With WC, we obtain for a two-dimensional structure of Bi<sub>2</sub>Se<sub>2</sub>Te an ionization energy of 6.1 eV.
Calculations on α-MgH<sub>2</sub>(100) (6.8-Å-thick slab) with HSE06@PBE yield an ionization energy of 6.7 eV.
Calculations on chalcopyrite InCuTe<sub>2</sub>(110) (8.7-Å-thick slab) with GGA-PBE yield an ionization energy of 4.7 eV.
Calculations on ordered Ge<sub>0.5</sub>Si<sub>0.5</sub>O<sub>2</sub>(001) in No. 113 (16.7-Å-thick slab) with LDA yield an ionization energy of 6.7 eV.
Calculations on chalcopyrite GaCuSe<sub>2</sub>(110) in No. 122 (7.9-Å-thick slab) with HSE yield an ionization energy of 5.8 eV.
Calculations on a two-dimensional structure of Sb<sub>2</sub>SeTe<sub>2</sub> in No. 160 (layer count 1) with r²SCAN+D4 (remark: doubtful) yield an ionization energy of 5.6 eV.
With GGA-PBEsol, we obtain for TiO<sub>2</sub>(001) in No. 62 (18.0-Å-thick slab) an ionization energy of 6.7 eV. Measurements on TiO2 (P42/mnm) find an ionisation energy of 7.36 eV (single crystal, (001) face, photoelectron spectroscopy).
With LDA, we obtain for ordered ZnS<sub>0.6</sub>Se<sub>0.4</sub>(100) in No. 5 (13.0-Å-thick slab) an ionization energy of 5.7 eV.
With GGA-PBEsol, we obtain for a film, in (111) orientation, of CaCl<sub>2</sub> (around 8 angstroms thick, outermost chlorine swapped out for iodine) an ionization energy of 7.1 eV.
Calculations on TiLaKO<sub>4</sub>(100) in No. 129 (9.5-Å-thick slab) with GGA-PBEsol yield an ionization energy of 4.5 eV.
Calculations on a film, in (100) orientation, of Al<sub>2</sub>O<sub>3</sub> (around 12 angstroms thick, outermost aluminum swapped out for indium) with HSE06@PBE yield an ionization energy of 7.7 eV.
With GGA-PBEsol, we obtain for a (11-20) film of SrMg2CO (about 8 Å thick (on the ordered crystal's own axes), with Pb for the outermost Sr) an ionization energy of 3.9 eV.